Simulation summary

crystal & space group & case & method & remark & result & experiment \\
\hline
Hf$_3$S$_2$Se$_2$Te$_2$ & - & sheet & DFT-PBEsol & - & unit-cell parameter a 3.705 Å; lattice constant b 19.33 Å; thickness d from the bottommost to the topmost atom 3.859 Å & - \\
TiSi & - & (010) film, thickness ≈ 8 Å & DFT-PBEsol & - & E$_{vac}$ − E$_F$ 3.64 eV & - \\
Sb$_2$S$_3$ & #62 & - & PBE+D3 & - & ΔH$_f$ -0.31 eV atom⁻¹ & formation enthalpy -151.7 kJ/mol (298 K, EMF of concentration cells) \\
wolframite-type MoMnO$_4$(0 0 1) & #13 & t$_{film}$ = 9.9 Å & DFT-PBE & not the ground state & max. atomic spin moment m$_s$ 3.848 Bohr magnetons & - \\
Sc9AlIn2N12 & C2/m & - & DFT-PBEsol & - & ΔH$_f$ -1.62 eV atom⁻¹ & - \\
GeSiN$_2$O(0 0 1) & #4 & t$_{film}$ = 9.6 Å & r²SCAN+D3(BJ)-ATM & - & electron affinity χ 3.51 eV & - \\
NiFeB$_2$(1 0 0) & #31 & t$_{film}$ = 7.7 Å & DFT (LDA) & doubtful: it includes the strain energy of another functional's geometry & E$_{surf}$ 3.74 J/m2 & - \\
ZrOS(0 0 1) & #198 & t$_{film}$ = 11.4 Å & DFT-PBEsol & - & VBM depth below vacuum 4.76 eV & - \\